Crystal  Symmetry  Method  Volume [Å³/atom]  observed
orthorhombic GaSiP  Imm2, orthorhombic  HSE06  20.3  -
marcasite-type RuP2  -  r²SCAN  14.6  volume = 14.42 Å³/atom (diffraction)